Calculated properties

Crystal; Symmetry; Case; Functional; Result; observed
ordered In₀.₆Ga₀.₄P₀.₄As₀.₆ (010) surface; Cm; 6.2 Å thick film; r2SCAN+D3(BJ)-ATM; computed lowest direct band-gap energy E_dir 1.035 eV; -
CsHgTlCl₆ (112̄0) surface; P312; 3.4 Å thick film; DFT-HSE06; computed lowest direct band-gap energy E_dir 4.474 eV; -
CdHg₂S₃ (100) surface; I4̄m2; 6.2 Å thick film; DFT-HSE06; computed lowest direct band-gap energy E_dir 1.893 eV; -
InSnTe; R3̄m; sheet, layer count 1; HSEsol; computed lowest direct band-gap energy E_dir 0.784 eV; -
Sc₂Zn₂O₅ (101̄0) surface; P3̄m1; 5.5 Å thick film; HISS; computed lowest direct band-gap energy E_dir 4.523 eV; -
Ga₂SiS (110) surface; I4̄2d; 11.7 Å thick film; HISS; computed lowest direct band-gap energy E_dir 1.938 eV; -
ordered Cd₀.₆Zn₀.₄Se₀.₄Te₀.₆ (112̄0) surface; R3m; 4.4 Å thick film; DFT-HSE06; computed lowest direct band-gap energy E_dir 2.842 eV; -
Tl2SeI4; I4/mmm; -; DFT-HSE06; "computed lowest direct band-gap energy E_dir 2.328 eV; orientationally averaged effective hole mass (harmonic average) 0.780 m0"; -
Sr₂CN₂F₂ (112̄0) surface; P3̄m1; 6.0 Å thick film; DFT (LDA); computed lowest direct band-gap energy E_dir 2.576 eV; -
SrCa₅O₆; C2/m; -; DFT-HSE06; computed lowest direct band-gap energy E_dir 5.480 eV; -
Sc2Zr2O7; C2/m; (010) surface, 4.4 Å film; DFT-r2SCAN; computed lowest direct band-gap energy E_dir 3.912 eV; -
kermesite (antimony oxysulfide); -; -; BLYP+D3; computed lowest direct band-gap energy E_dir 1.203 eV; -
germania (001) surface; C2/m; 10.6 Å thick film; DFT-HSE06; computed lowest direct band-gap energy E_dir 4.678 eV; bulk GeO2 (rutile, P42/mnm): band gap = 4.68 eV (10 K, optical absorption)
ordered Hg₀.₇₅Zn₀.₂₅Te (112̄0) surface; R3m; 4.5 Å thick film; DFT-r2SCAN; computed lowest direct band-gap energy E_dir 1.776 eV; -
ordered In₀.₅Ga₁.₅NAs (112̄0) surface; P3m1; 9.1 Å thick film; HSE03; computed lowest direct band-gap energy E_dir 0.445 eV; -
wurtzite gallium phosphide (112̄0) surface; -; 5.7 Å thick film; HSE06@PBE; computed lowest direct band-gap energy E_dir 2.223 eV; GaP (P63mc): band gap = 2.19 eV (nanostructure, film, 10 K, photoluminescence excitation)
SrGaAlSe₄ (101) surface; P4/nbm; 12.0 Å thick film; HSE12; computed lowest direct band-gap energy E_dir 3.188 eV; -
ordered Cs₀.₈K₀.₂Au (110) surface; P4/mmm; 8.8 Å thick film; DFT-HSE06; computed lowest direct band-gap energy E_dir 1.429 eV; -
Pb₃CdS₂Se₂; R3̄m; -; DFT-HSE06; computed lowest direct band-gap energy E_dir 1.081 eV; -
ordered AlAs₀.₆Sb₀.₄; R3m; -; HISS+SOC; "computed lowest direct band-gap energy E_dir 1.475 eV; orientationally averaged effective hole mass (harmonic average) 0.236 m0"; -
ordered W₀.₄Mo₀.₆S₁.₈Se₀.₂; Cm; sheet, 2-layer slab; r2SCAN+D3(BJ); computed lowest direct band-gap energy E_dir 1.714 eV; -
indium(III) sulfide (110) surface; Imm2; 11.2 Å thick film; r2SCAN+rVV10; computed lowest direct band-gap energy E_dir 2.202 eV; bulk In2S3 (β, I41/amd): smallest direct gap = 2.03 eV (300 K, optical)
In2SnS; I-42d; (110) surface, 4.4 Å film; DFT-HSE06; computed lowest direct band-gap energy E_dir 1.886 eV; -
HfSHBr; R3m; sheet, 2 layers; DFT-PBEsol; computed lowest direct band-gap energy E_dir 0.835 eV; -
CdHg₂STe₂; Imm2; -; HISS+SOC; computed lowest direct band-gap energy E_dir 0.374 eV; -
RbAu2PSe4; I222; (100) surface, 12.8 Å film; DFT-HSE06; computed lowest direct band-gap energy E_dir 2.525 eV; -
Pb₄SnSSe₄; C2/m; -; DFT-HSE06; computed lowest direct band-gap energy E_dir 0.510 eV; -
Ti₃Pt₂NiGe₃; P3m1; -; N12-SX; computed lowest direct band-gap energy E_dir 1.774 eV; -
Ba₂InPbP; P2₁/m; -; HSEsol; computed lowest direct band-gap energy E_dir 0.560 eV; -
ordered In₀.₂₅Ga₀.₇₅Te₀.₂₅Se₀.₇₅; Cm; -; PBEsol+D3(BJ); computed lowest direct band-gap energy E_dir 0.541 eV; -
NaTaOCl₄; C2/m; -; HSE06+D3; computed lowest direct band-gap energy E_dir 4.256 eV; -
Mg₂Al₂Se₅; P3̄m1; sheet, 2-layer slab; mTASK; computed lowest direct band-gap energy E_dir 3.505 eV; -